Computed values

## Mn3La4O12 (Cmce)
HSE06 results
computed minimum direct band gap: 1.63 eV

## AcCsSiO4 (Pnma)
HSE06 results
computed minimum direct band gap: 6.33 eV

## Al3SbTe3 (Pmn21)
r²SCAN+rVV10 results
computed minimum direct band gap: 1.67 eV

## monoclinic germanium monoarsenide
HSEsol results
computed minimum direct band gap: 0.96 eV
computed band gap with SOC: 0.95 eV
D_calc: 5.28 g cm⁻³
E_hull (compound itself excluded from the hull): -12 meV per atom
observed: band gap = 0.8 eV (monoclinic layered, single crystal, 77 K, scanning tunnelling spectroscopy), density = 5.37 g/cm³ (SiAs type, directly measured density)

## TiPbO4 (P2/c)
HSE06 results
computed minimum direct band gap: 3.34 eV

## NbCuLi2S4 (P-42m)
HSE06 results
computed minimum direct band gap: 3.37 eV

## Ga2Nd2SrO7 (P42/mnm)
r2SCAN results
remark: 4f levels left out
computed minimum direct band gap: 4.50 eV

## Ga2O3 (R-3m)
HSE06 results
computed minimum direct band gap: 2.84 eV
observed: Ga2O3 (β, C2/m): smallest direct gap = 4.9 eV (ARPES)

## copper indium ditelluride (P41212)
HSE06 results
computed minimum direct band gap: 1.04 eV
observed: CuInTe2 (I-42d): band gap = 1.06 eV

## sulvanite copper niobium sulfide
HSE06 results
computed minimum direct band gap: 3.12 eV

## Tb3InSe6 (Pnnm)
HSE06 results
remark: 4f levels left out
computed minimum direct band gap: 1.37 eV
computed band gap with SOC: 1.31 eV

## double perovskite tricalcium tungstate
HSE06 results
computed minimum direct band gap: 4.90 eV
computed band gap with SOC: 4.64 eV
observed: band gap = 3.6 eV (powder, diffuse reflectance)

## Ba3ZnSi2 (P21/c)
HSE06 results
computed minimum direct band gap: 0.91 eV
computed band gap with SOC: 0.80 eV
D_calc: 3.89 g cm⁻³
E_hull (compound itself excluded from the hull): 44 meV per atom

## LiGeB6 (Cmce)
r²SCAN+rVV10 results
computed minimum direct band gap: 2.60 eV

## ZrCaAgLiF8 (C2)
HSE06 results
computed minimum direct band gap: 5.69 eV
D_calc: 4.23 g cm⁻³

## LaCaAsTe (P4/mmm)
r²SCAN+rVV10 results
computed minimum direct band gap: 0.35 eV

## AlGaS3 (P31c)
HSE06 results
computed minimum direct band gap: 3.26 eV

## ZnCs2Te2 (Pccm)
HSE06 results
computed minimum direct band gap: 2.99 eV

## BaLiP (P63/mmc)
HSE06 results
computed minimum direct band gap: 1.68 eV
computed band gap with SOC: 1.64 eV

## lutetium stannate (Fd-3m)
HSE06 results
computed minimum direct band gap: 4.42 eV

## potassium bisulfide (P21/m)
HSEsol results
computed minimum direct band gap: 4.36 eV
D_calc: 1.77 g cm⁻³
E_hull (compound itself excluded from the hull): -166 meV per atom
observed: KSH (trigonal, R-3m): density = 1.7 g/cm³

## Sr2InGaO5 (Ima2)
HSEsol results
computed minimum direct band gap: 3.06 eV
computed band gap with SOC: 3.05 eV
D_calc: 5.72 g cm⁻³
E_hull (compound itself excluded from the hull): 0 meV per atom

## MgB2C2 (R-3c)
HSE06 results
computed minimum direct band gap: 1.40 eV

## Cu3NbPo4 (P-43m)
HSE06 results
computed minimum direct band gap: 1.78 eV

## KBiO3 (R-3)
HSE06 results
computed minimum direct band gap: 2.82 eV
computed band gap with SOC: 2.72 eV
observed: KBiO3 (phase not stated): band gap = 2.04 eV

## BiSnCo2VTi (P-4m2)
HSE06 results
computed minimum direct band gap: 1.31 eV

## In3LaTe6 (P4/ncc)
HSE06 results
computed minimum direct band gap: 1.43 eV
computed band gap with SOC: 1.19 eV

## KSiON (P212121)
HSE06 results
computed minimum direct band gap: 4.64 eV

## Ga2BaTe4 (I422)
r²SCAN+rVV10 results
computed minimum direct band gap: 1.06 eV

## α-bismuth triselenide
HSE06 results
computed minimum direct band gap: 0.82 eV
observed: band gap = 0.27 eV (tetradymite, 298 K)

## Co2Mg5O8 (Immm)
r²SCAN+U results
computed minimum direct band gap: 1.46 eV

## ReCuN2 (P63/mmc)
r2SCAN results
computed minimum direct band gap: 0.73 eV